Simulation summary

formula, symmetry, system, theory, result, experimental value
N, P-1, -, HSE06+D3(BJ), computed band gap 8.90 eV, "N2 (Pa-3): optical gap 8.5 eV (film, 6 K, VUV absorption)"
Nb5Mo3, P4/mmm, -2.4% uniaxial strain along [001], r2SCAN meta-GGA, mean transverse strain 0.632 %, -